## zinc-blende HfC(110) surface [F-43m], 7.1 Å slab
DFT (LDA) results
CBM depth below vacuum: 3.37 eV

## Zn2SSe [Pmc21], (010) surface, 20.5 Å film
DFT-PBE results
CBM depth below vacuum: 4.12 eV

## LaNaO2(110) surface [I41/amd], 6.8 Å slab
PBE+D3 results
CBM depth below vacuum: 1.70 eV

## YNbO4 [P2/c], (001) surface, 10.6 Å film
DFT (LDA) results
CBM depth below vacuum: 3.97 eV

## AlN, thin film exposing the (11-20) face, around 8 angstroms thick, outermost aluminum swapped out for gallium
vdW-DF-cx results
CBM depth below vacuum: 3.58 eV

## Sn2S3Se [Cm], two-dimensional crystal, layer number N = 1
PBE0@PBE results
remark: doubtful
CBM depth below vacuum: 4.62 eV

## Hg2ZnTe3, (010) film, about 13 Å thick ({110} on the underlying cubic axes), with Se for the outermost Te
r²SCAN+D3(BJ)-ATM results
CBM depth below vacuum: 4.45 eV

## alpha-GeSe [Pnma], two-dimensional crystal, 2-layer stack
HSE06@PBE results
CBM depth below vacuum: 3.30 eV
observed: GeSe (Pnma): electron affinity 4.27 eV (ionisation energy less the band gap)

## Sc4AlN5 [Immm], (010) surface, 6.7 Å film
RPBE results
CBM depth below vacuum: 2.78 eV

## AlGaO3(0001) surface [R-3], 13.3 Å slab
DFT (LDA) results
CBM depth below vacuum: 3.32 eV

## wurtzite ZnSe(10-10) surface [P63mc], 10.5 Å slab
DFT-PBEsol results
CBM depth below vacuum: 4.15 eV
observed: ZnSe (F-43m): electron affinity 4.09 eV (approximate value)

## zinc-blende BP [F-43m], (110) surface, 11.3 Å film
vdW-DF-C09 results
CBM depth below vacuum: 5.25 eV

## GaPO4(100) surface [I-4], 9.9 Å slab
DFT-PBEsol results
CBM depth below vacuum: 5.27 eV

## Bi2Te3 [R-3m], two-dimensional crystal, 2-layer stack
DFT-PBE results
CBM depth below vacuum: 4.40 eV
observed: Bi2Te3 (R-3m): electron affinity 5.2 eV

## α-quartz GeO2(0001) surface [P3221], 5.7 Å slab
AM05 results
CBM depth below vacuum: 6.18 eV

## tungstenite (WS2) [P63/mmc], two-dimensional crystal, layer number N = 1
rev-vdW-DF2 results
CBM depth below vacuum: 4.01 eV
observed: WS2 (R3m): electron affinity 3.62 eV (film, 1 layer, inverse photoemission with UPS)